Computed values

PBE run on L10 MnPd (P4/mmm) finished: lattice constant a = 2.842 Å, lattice constant c = 3.657 Å, density = 9.072 g/cm³, mean distance to the nearest neighbour = 2.717 Å, shortest distance from Mn to its first shell of neighbours = 2.717 Å, longest distance from Mn to its first shell of neighbours = 2.842 Å; vs experiment: a = 2.877, c = 3.585 Å (diffraction)
PBEsol run on rhombohedral TaHfCN (R3m, no. 160) finished: density = 14.26 g/cm³, mean distance to the nearest neighbour = 2.219 Å, lattice constant a = 3.163 Å, lattice constant c = 15.54 Å, mean distance from the Hf site to its 6 nearest neighbours = 2.257 Å